Computed values

Calculations on tetragonal O6SnSr2Zr (I4/m) (under biaxial strain of -0.75% in the (100) plane) with DFT (PBEsol) (remark: doubtful) yield a directional harmonic mean hole mass ⟨1/m_h*⟩⁻¹ of 2.342 m0.
Calculations on orthorhombic CoMnNi6 (Pmm2) (+4.5% [001] uniaxial strain) with DFT (PBE) yield a maximum distance from Ni to its first-shell neighbors of 2.668 Å and a mean lateral strain ε_lat of -1.185 %.
With DFT (PBE), we obtain for orthorhombic MnO4Ti2 (Imm2) a net spin moment of 0.11 Bohr magnetons per atom.
Experiment gives AuCu3 (Pm-3m) a volume of 13.08 Å³/atom (diffraction). Calculations on L12 AuCu3 with DFT (PBE) yield a volume of 13.5 Å³ per atom.